First-principles data

Measurements on PdCoO2 (R-3m) find a bulk modulus of 224 GPa (3-layer polytype, powder, high-pressure XRD to 10 GPa). At the r²SCAN level, delafossite PdCoO₂ (R3̄m) shows a bulk modulus B of 229 GPa.

According to r²SCAN, GaInMgTe₄ (I4̄) has a bulk modulus B of 27 GPa.

According to r²SCAN, CrAuTe₂ (R3m) has a bulk modulus B of 62 GPa.

According to r²SCAN, Sc4O4SeS2 (Pc) has a bulk modulus B of 110 GPa.

According to r²SCAN, NbTi₃N₄ (Pm3̄m) has a bulk modulus B of 304 GPa.

At the r²SCAN level, Pd₄SrAs₂ (Cmmm) shows a bulk modulus B of 83 GPa.

According to r²SCAN, Mo₃Cs₂O₁₀ (C2/c) has a bulk modulus B of 21 GPa.

At the r2SCAN+U level, V₂CuCaO₇ (P2₁/c) shows a bulk modulus B of 29 GPa.

According to r²SCAN, In₈Pd₆Sc (R3̄) has a bulk modulus B of 105 GPa.

According to r²SCAN, SiS (Cmcm) has a bulk modulus B of 23 GPa.

At the r²SCAN level, Sn₂Co₂Th (P4/nmm) shows a bulk modulus B of 104 GPa.

According to r²SCAN, 9R-MnBaO₃ has a bulk modulus B of 121 GPa.

According to r²SCAN, Ni₅La₂B₄ (C2/m) has a bulk modulus B of 147 GPa.

At the r²SCAN level, Nb₂TaB₄ (Immm) shows a bulk modulus B of 291 GPa.

At the r²SCAN level, PaTlO₃ (Pm3̄m) shows a bulk modulus B of 147 GPa.

At the r²SCAN level, Co3Te8 (R-3) shows a bulk modulus B of 56 GPa.

According to r2SCAN+U, SnMnCaO₄ (Imma) has a bulk modulus B of 129 GPa.

At the r²SCAN level, Ga₂Co₅Fe (P4/mmm) shows a bulk modulus B of 189 GPa.

According to GGA-PBEsol, Ru₃YB₂ (P6/mmm) has a bulk modulus B of 242 GPa.

At the r²SCAN level, Ni₂Se (Cmcm) shows a bulk modulus B of 35 GPa.

According to r2SCAN+U, Fe2Ga2Sb2O9 (Pbam) has a bulk modulus B of 99 GPa.

According to r²SCAN, AcOCl (P4/nmm) has a bulk modulus B of 71 GPa.

According to r2SCAN+U, V₃MgCu₄KO₁₃ (P2₁/m) has a bulk modulus B of 98 GPa.

According to r2SCAN+rVV10, Sc₄BiTe₃ (P6̄m2) has a bulk modulus B of 68 GPa.